Experiment gives AgAlO2 (P63/mmc) a volume of 11.09 Å³/atom (diffraction). When AgAlO₂ (silver aluminum oxide) (space group P6₃/mmc) is calculated with PBEsol+D3(BJ), the atomic volume is 10.8 Å3/atom.
When Ga₂In₃N₄As (space group R3m) is calculated with r2SCAN, the a-axis lattice constant is 3.546 Å, the length of lattice vector c is 44.08 Å, the density is 6.381 g/cc and the avg. NN distance rNN is 2.086 Å.
When V₂WMo intermetallic (space group Fm3̄m) (at 3 GPa) is calculated with r2SCAN, the density of states within about 0.2 eV of the Fermi energy is 0.748 states/eV per atom and the average Fermi velocity is 6.058 10⁵ m/s.
When Na₄Br₂IClF₄ (space group Amm2) is calculated with DD-PBE0, the computed direct gap Eg,dir is 4.986 eV.
When Ag₂MgSiS₄ (space group I4̄2m) is calculated with PBEsol, the single-crystal elastic constant C33 is 83.93 GPa, the single-crystal elastic constant C44 is 23.44 GPa, the Voigt-Reuss-Hill Poisson ratio ν_VRH is 0.379, the polycrystalline longitudinal elastic wave velocity vl is 4.849 km/s, the aggregate shear-wave velocity VS is 2.142 km/s and the ΘD (elastic) is 260.5 K.
When CaCd2As2 (space group P-3m1) is calculated with PBEsol (remark: without LO-TO splitting), the highest-frequency Γ mode without LO–TO splitting is 186 cm^-1.
When α-Co (space group P6₃/mmc) (+1.5% shear strain between [1-100] and [0001]) is calculated with LDA, the minimum optical phonon frequency ω_min at the Γ point (imaginary modes negative) is 165.7 cm^-1.
We ran HSE06+BSE on wurtzite-derived Mg₂PN₃ (+2% biaxial strain in the (100) plane, other dimensions held) and found that its lowest direct exciton binding energy is 0.558 eV, its photon energy of the first optically allowed exciton resonance is 5.114 eV and its index of refraction at 589 nm (excitons included) is 2.140.
When KLiMgTe₂ (potassium lithium magnesium telluride) (space group I4̄m2) is calculated with PBEsol (remark: without LO-TO splitting), the highest-frequency Γ mode without LO–TO splitting is 322 cm^-1.
When SrLaAgSe₃ (strontium lanthanum silver selenide) (space group Cmcm) is calculated with r2SCAN+D3(BJ)-ATM, the computed band-gap energy is 1.95 eV.
When Na₃AuO (sodium gold oxide) (space group Pm3̄m) (+1% biaxial strain in the (001) plane) is calculated with SCAN, the computed direct gap Eg,dir is 1.334 eV.
When Ca2SbN3 (space group C2/c) is calculated with PBEsol, the atomic volume is 15.7 Å3/atom.
We ran HSE06+D3(BJ) on Sn₃HfS₃Se₅ (space group P3m1) (+1.5% uniaxial strain along [11-20]) and found that its computed direct gap Eg,dir is 1.494 eV, its elastic strain energy is 1.905 meV per atom and its uniaxial stress σ (positive in tension) is 1.706 GPa.
We ran r2SCAN on Al₂In₅As₄P₃ (space group R3m) (+2.25% shear strain between [1-100] and [0001]) and found that its minimum optical phonon frequency ω_min at the Γ point (imaginary modes negative) is 28.97 cm^-1.
When Zn₂MgSSe₂ (space group I4̄m2) (+2% biaxial strain in the (100) plane) is calculated with N12-SX, the computed band-gap energy is 2.95 eV.
We ran rSCAN on BaSe2S (space group P-421m) (-3% uniaxial strain along [100]) and found that its atomic volume is 27.9 Å3/atom.
We ran r2SCAN on GaRbGeBr₂Cl₄ (space group C2) and found that its directionally averaged hole effective mass (harmonic mean) is 3.634 m0 and its largest normal-mode wavenumber at the simulation cell's Brillouin-zone center is 263.9 cm^-1.
We ran LAK on TaRuBi intermetallic (space group F4̄3m) and found that its ΔHf is 0.01 eV atom⁻¹.
When NaCu3SSe (space group P3m1) is calculated with PBEsol, the ΘD (elastic) is 207.5 K.
When Na₄CaSb₂ (sodium calcium antimonide) (space group R3̄m) is calculated with r2SCAN+rVV10, the directionally averaged hole effective mass (harmonic mean) is 0.509 m0.
We ran r2SCAN on In₃BN₃P (space group P3m1) (+2% biaxial strain in the (11-20) plane) (remark: doubtful: the smearing may have much effect on the result; without LO-TO splitting) and found that its highest-frequency Γ mode without LO–TO splitting is 868 cm^-1.
When GaPbO₃ (gallium lead oxide) (space group P3̄1m) is calculated with MACE-MPA-0 (machine-learned potential), the B0 is 29 GPa.
We ran PBEsol on Hf4GaP (space group I422) (remark: without LO-TO splitting) and found that its highest-frequency Γ mode without LO–TO splitting is 292 cm^-1.
We ran PBEsol on BaSrIr₂Ge₆ (barium strontium iridium germanide) (space group Amm2) and found that its atomic volume is 20.3 Å3/atom.